DFT (r2SCAN) predicts that YMn8Fe4 in Cm has a bulk modulus of 81 GPa. DFT (r2SCAN) predicts that Cu3V4O12 in Im-3 has a bulk modulus of 243 GPa. r2SCAN+rVV10 predicts that Zn2SiTe4 in I-4, No. 82 has a bulk modulus of 40 GPa. DFT (r2SCAN) gives LaGaBiSb (lanthanum gallium bismuth antimonide) in C2221, No. 20 a bulk modulus of 58 GPa. r2SCAN+rVV10 predicts that BeCdSn2Sb4 (beryllium cadmium tin antimonide) in I-42m, No. 121 has a bulk modulus of 50 GPa. DFT (r2SCAN) predicts that YAlSe3 (yttrium aluminum selenide) in Pnma, No. 62 has a bulk modulus of 54 GPa. DFT (r2SCAN) gives Pr2AgSi3 (praseodymium silver silicide) in Imm2, No. 44 a bulk modulus of 92 GPa. r2SCAN+U gives BaCu3Sn4O12 (barium copper tin oxide) in Im-3, No. 204 a bulk modulus of 194 GPa. r2SCAN+rVV10 gives intermetallic SrCaMg in P4/nmm, No. 129 a bulk modulus of 19 GPa. DFT (r2SCAN) gives Ti5CoSb2 (titanium cobalt antimonide) in I4/mcm, No. 140 a bulk modulus of 118 GPa. DFT (r2SCAN) gives MnB4 (manganese tetraboride) in Pnnm, No. 58 a bulk modulus of 280 GPa. Measurements on MnB4 (monoclinic, Peierls-distorted, P21/c) find a bulk modulus of 254 GPa (synchrotron powder X-ray diffraction in diamond anvil cell). DFT (r2SCAN) gives InNaP2Se6 in Fdd2, No. 43 a bulk modulus of 15 GPa.